When Ni2CrP2O9 [Iba2] is calculated with r²SCAN, the largest single-site spin moment (m_max) is 2.170 Bohr magnetons.

We ran PET-OMat-S (machine-learned potential) on rock salt HgS (at 8 GPa) and found that its mean atomic volume is 19.7 Å^3/atom. When HgS (F-43m) at ambient pressure is measured, the volume is 25.05 Å³/atom (diffraction).

When Ge3O8Sn [C2/m] (on the lattice of SnSi3O8) is calculated with HSEsol, the calculated energy gap is 4.77 eV.

We ran HSE06@PBE on Cl2La2P2Sr [Cc] (+1% biaxial strain in the (001) plane) and found that its calculated lowest direct bandgap is 1.919 eV.

When VTaC2 [P2/m] is calculated with PBE+rVV10L (remark: doubtful: it includes the strain energy of another functional's geometry), the E_f is -0.55 eV atom⁻¹.

When CeLaTa2Te2 [P4mm] is calculated with PBE, the mean atomic volume is 29.5 Å^3/atom.

When AlB3N4 [Pmm2] (at 1 GPa) is calculated with PBE+D3(BJ), the lattice parameter a is 2.634 Å, the unit-cell edge length b is 6.466 Å, the lattice parameter c is 4.702 Å, the theoretical density is 2.394 g/cc, the ⟨dNN⟩ is 1.497 Å and the minimum first-shell coordination distance d_min of B is 1.364 Å.

When NW [P63mc] is calculated with vdW-DF, the mean atomic volume is 12.2 Å^3/atom. As measured, NW (P-6m2) has a volume of 10.23 Å³/atom (diffraction).

When cubic Laves phase Al2La (at 3 GPa) is calculated with r²SCAN, the N(E) within ~0.2 eV of EF is 0.544 states/eV per atom.

We ran PBE on fcc Fe [Fm-3m] (remark: not the ground state) and found that its C12 is 150.9 GPa, its C44 is 185.4 GPa and its largest single-site spin moment (m_max) is 1.056 Bohr magnetons. In experiments on it, the C12 is 122 GPa (γ (fcc), single crystal, 1428 K, adiabatic, approximate), the C44 is 77 GPa (fcc, 1428 K) and the ordered moment is 0.7 μB (fcc, for Fe, metastable fcc phase).

We ran r2SCAN+D4 on Hg3SeTe2 [C2221] (remark: doubtful: it includes the strain energy of another functional's geometry) and found that its E_f is -0.19 eV atom⁻¹.

When C2NbTa [P4/mmm] (+1.5% uniaxial strain along [110], other dimensions held) is calculated with WC+SOC, the N(E) within ~0.2 eV of EF is 0.347 states/eV per atom and the mean Fermi velocity ⟨vF⟩ is 8.300 10⁵ m/s.

When BiNaO6Zr2 [P4mm] is calculated with MACE-MPA-0 (machine-learned potential), the E_f is -2.66 eV atom⁻¹.

We ran LDA on HLiO [P4/nmm] (+1% biaxial strain in the (001) plane) and found that its mean atomic volume is 8.0 Å^3/atom. Measurements on unstrained HLiO (P4/nmm) find a volume of 9.08 Å³/atom (diffraction).

We ran PBE on rutile O2Sn (at 4 GPa) (remark: doubtful: the gap is so narrow that the bands may be inverted) and found that its me* is 0.13 m_e. Experiment gives O2Sn (P42/mnm) at ambient pressure an electron mass of 0.3 m_e (density-of-states).

We ran HSE03 on trigonal GeSb4Te7 (remark: doubtful: the step to a band edge, which was taken from another method's bands, may not hold here) and found that its calculated lowest direct bandgap is 0.297 eV.